DFT results

Calculations on Ag5Co (P4/mmm, No. 123) with MACE-MPA-0 (machine-learned potential) yield a volume of 16.9 Å³/atom.
In the lab, C8H6O4 (P-1) at ambient pressure shows a volume of 9.85 Å³/atom (298 K, diffraction). Calculations on C8H6O4 (P-1) (at 4 GPa) with PET-OMAD-S+D3(BJ) (machine-learned potential) yield a volume of 7.7 Å³/atom.
With PET-OMAD-S (machine-learned potential), we obtain for Hf2N3Y (I4/mmm, No. 139) a volume of 12.2 Å³/atom.
Calculations on Be2Hg2MgTe5 (R3m, No. 160) (under an applied pressure of 2 GPa) with PET-MAD-S 1.6 (machine-learned potential) yield a volume of 28.6 Å³/atom.
Calculations on BiTeSe3 (P21/m) (at 1 GPa) with r2SCAN yield a volume of 31.0 Å³/atom.
Calculations on ordered Cd0.6Zn0.4S0.2Te0.8 (Cm, No. 8) (under an applied pressure of 3 GPa) with PBEsol yield a volume of 27.9 Å³/atom.
With GFN1-xTB (tight binding), we obtain for In5Ga2N7 (R3m) a volume of 15.9 Å³/atom.
Calculations on ordered Zr0.25Ti1.75N (Amm2, No. 38) (uniaxial [100] strain of +2.4%) with PET-OMat-S (machine-learned potential) yield a volume of 13.1 Å³/atom.
With PBEsol, we obtain for Ba8LaYS10 (P4) a volume of 29.5 Å³/atom.
With PBEsol, we obtain for Ce2In2La (Imm2, No. 44) (uniaxial [100] strain of -0.8%) a volume of 28.6 Å³/atom.
Calculations on CGe3Sn8 (P3m1, No. 156) (-1.5% biaxial strain parallel to (0001)) with GFN1-xTB (tight binding) yield a volume of 26.8 Å³/atom.
With MACE-MPA-0 (machine-learned potential), we obtain for Au6In5 (C2/m) a volume of 22.0 Å³/atom.
With PBEsol, we obtain for CrSe4Zn3 (P-43m, No. 215) (ferromagnetic) a volume of 22.3 Å³/atom.
With GFN1-xTB (tight binding), we obtain for Ti5C4N (Immm) a volume of 9.7 Å³/atom.
With r2SCAN, we obtain for ordered Zn0.875Hg0.125Se0.875Te0.125 (P3m1, No. 156) a volume of 24.3 Å³/atom.
With MACE-MPA-0 (machine-learned potential), we obtain for AuIn2Ti (P4/mmm, No. 123) a volume of 19.5 Å³/atom.
With r2SCAN, we obtain for La3RuGa (Fmmm) a volume of 26.4 Å³/atom.
With MACE-MPA-0 (machine-learned potential), we obtain for Al2Co3Se6 (R3, No. 146) a volume of 22.1 Å³/atom.
Calculations on AgClK2 (Cmcm, No. 63) with SevenNet-0 (machine-learned potential) (remark: doubtful: it relaxed to a cell whose proportions differ from the given one's by over 8%) yield a volume of 37.7 Å³/atom.
With r2SCAN, we obtain for Mg3Pt2Ga4 (C2/m) a volume of 16.7 Å³/atom.
Measurements on CdS (F-43m) find a volume of 24.81 Å³/atom (diffraction). Calculations on CdS (P3m1, No. 156) with LDA yield a volume of 23.7 Å³/atom.
With rVV10, we obtain for BrCa2NiO3 (P4/nmm, No. 129) a volume of 15.2 Å³/atom.
With r2SCAN, we obtain for CPb2Si (R3m, No. 160) (under an applied pressure of 1 GPa) a volume of 21.4 Å³/atom.
Calculations on ordered Ba2.5Sr0.5LaIn4 (I4/mmm, No. 139) (+1% biaxial strain parallel to (100)) with PET-OMat-S (machine-learned potential) yield a volume of 36.8 Å³/atom.